Calculated properties

## KYbSiS$_4$ in #4
revPBE+D3 results
lattice constant a: 6.319 Å
lattice constant b: 6.360 Å
lattice constant c: 8.572 Å
cell angle β: 109.14 degrees
measured: a = 6.316, b = 6.557, c = 8.571 Å (single crystal, 298 K, single-crystal X-ray diffraction, on the paper's own axes)

## C15 ZrCr2 in Fd-3m
PBE+D3 results
elastic constant C33: 263 GPa
elastic constant C44: 60.7 GPa
elastic constant C66: 60.7 GPa

## sillenite-type Bi$_{12}$TiO$_{20}$
BEEF-vdW results
bulk modulus: 48 GPa

## L12 NbRh$_3$
DFT-r2SCAN results
isotropic shear modulus: 159 GPa
isotropic Young's modulus: 399 GPa
isotropic Poisson's ratio: 0.257
elastic constant C11: 432 GPa
elastic constant C12: 196 GPa
elastic constant C13: 196 GPa

## CeMoO$_4$Cl in #7
vdW-DF3-opt2 results
remark: in its own antiferromagnetic order
magnetic moment: 0.0 μB per atom

## lead tantalum selenide (PbTaSe$_2$) in #187
r²SCAN0 results
formation energy: -0.8 eV per atom

## δ-TiH$_2$ in #225
PBE+D3 results
lattice constant a: 4.356 Å
measured: a = 4.44 Å (fcc, made by self-propagating combustion synthesis, X-ray diffraction)

## LuCd$_4$O(BO$_3$)$_3$ in #8, on the r2SCAN structure
HISS results
calculated least direct gap: 4.84 eV